Calculated properties

PET-MAD-S 1.6 (machine-learned potential) predicts that MgZn2O3 (I4/mmm) (+1.6% biaxial strain in the (001) plane) has an orientation-averaged phonon thermal conductivity at 300 K of 10.26 W m⁻¹ K⁻¹, a 300 K lattice thermal conductivity (LTC) transverse to the c axis of 10.82 W m⁻¹ K⁻¹ and an average κL at 300 K (isotopically pure) of 10.38 W m⁻¹ K⁻¹. TM predicts that La₂ScIn₃Te₆ (Cm, No. 8) (remark: doubtful: it includes the strain energy of another functional's geometry) has a mixing energy relative to ScInTe₂ and LaInTe₂ in the R3m structure of 15.38 meV/atom. r2SCAN+D3(BJ) gives Li₃RhO₄ (Cmmm, No. 65) ((010)-plane biaxial strain: +1%) a net magnetic moment μ of 0.00 μB/atom. PET-MAD-S 1.6 (machine-learned potential) predicts that Zn₂GaPN₄ (I-4, No. 82) has a lowest optical phonon frequency at Γ (imaginary shown as negative) of 176.7 1/cm. GLLB-SC gives Rb2PdAsP (P21/m) (+2.4% biaxial strain in the (001) plane) a calculated direct band gap of 2.357 eV. DFT (LDA) predicts that YSc₄InN₆ (P-3m1, No. 164) (remark: doubtful: the gap is so narrow that the bands may be inverted) has an orientationally averaged effective hole mass (harmonic average) of 0.387 m_e. DFT-PBEsol predicts that Ti₂WRh₃ (P4/mmm, No. 123) has a bulk modulus K of 243 GPa. PET-OMAD-S (machine-learned potential) gives PtGe₂ (Pnnm, No. 58) a lowest optical phonon frequency at Γ (imaginary shown as negative) of 63.66 1/cm. DFT-PBEsol gives Y₃LiNiCuAl₃ (P-6, No. 174) (remark: without LO-TO splitting) a highest optical phonon frequency at Γ of 393 1/cm. DFT-r2SCAN gives Al₄BNP₄ (R3m, No. 160) a calculated VBM–CBM gap of 0.92 eV. QSGW predicts that ZnAl₂HfO₆ (R3, No. 146) has a calculated direct band gap of 7.539 eV. r2SCAN+SOC gives Cs₂Mg₂SnTe₄ (C2/m, No. 12) a calculated direct band gap of 1.633 eV. DFT-r2SCAN gives Sr₂Cu (I4/mcm, No. 140) a formation energy per atom of 0.06 eV/atom. TASK gives RbLiGeF₆ (P312, No. 149) an electron effective mass m* of 1.03 m_e. PET-OMAD-S (machine-learned potential) predicts that BaSr2Mg (P4mm) has a bulk modulus K of 12 GPa. PET-OMat-S (machine-learned potential) gives Sn₄Pb₂SeTe₅ (P3m1, No. 156) a formation energy per atom of -0.36 eV/atom. In experiments on BaNi2As2 (I4/mmm), the plasma energy is 4.33 eV (roughly, in the basal plane, from the sum rule up to 7,500 cm⁻¹, at 300 K, by optical reflectance, on a single crystal). In experiments on unstrained BaNi2As2 (I4/mmm), the plasma energy is 4.67 eV (single crystal, in the basal plane, 300 K, reflectance) and the plasma energy is 4.33 eV (single crystal, in the basal plane, 300 K, reflectance). DFT-r2SCAN gives BaNi₂As₂ (I4/mmm, No. 139) (using the BaRu₂As₂ cell parameters) a DOS within ~0.2 eV of EF of 0.730 states/eV per atom, a directionally averaged bare plasma frequency of 4.447 eV, a basal-plane Drude plasma energy ħω_p of 5.157 eV, an ωp ∥ c of 2.477 eV, a ρ0λ averaged over transport directions of 12.21 10⁻¹⁶ Ω m² and a (ρλ)_ab of 9.283 10⁻¹⁶ Ω m². HSEsol predicts that Sb2GaN2As (P3m1) (remark: doubtful) has an electron effective mass m* of 0.49 m_e. GFN1-xTB (tight binding) gives HfTi₃C₂N₂ (P4/mmm, No. 123) a C44 of 115.9 GPa, a Hill-averaged Poisson ratio of 0.269, a longitudinal sound speed in the polycrystalline material of 7.098 km s⁻¹, a transverse wave speed cT in a polycrystalline solid of 3.991 km s⁻¹ and a Debye temperature derived from elastic moduli of 612.9 K. rSCAN predicts that Ba₂GeTe₄ (P2₁/m, No. 11) (remark: doubtful: it includes the strain energy of another functional's geometry) has a formation energy per atom of -1.22 eV/atom. GAM predicts that LaHfNi₂ (Amm2, No. 38) has an atomic volume of 19.7 Å³ per atom. MS0 predicts that Al₅As₂Sb₃ (I-4m2, No. 119) ((001)-plane biaxial strain: -2%) has a calculated VBM–CBM gap of 1.31 eV. As measured, Cu2CdGeSe4 (Pmn21) has a highest zone-centre phonon of 277 cm⁻¹ (powder, 295 K, micro-Raman). DFT-r2SCAN predicts that kesterite Cu2CdGeSe4 (I-4) (remark: without LO-TO splitting) has a highest optical phonon frequency at Γ of 248 1/cm. DFT (LDA) predicts that Mg₃Nb₂O₈ (C2/m, No. 12) (uniaxially strained by -3% along [001]) has a strain energy of 4.620 meV/atom and a σ (uniaxial, tension positive) of -3.798 GPa.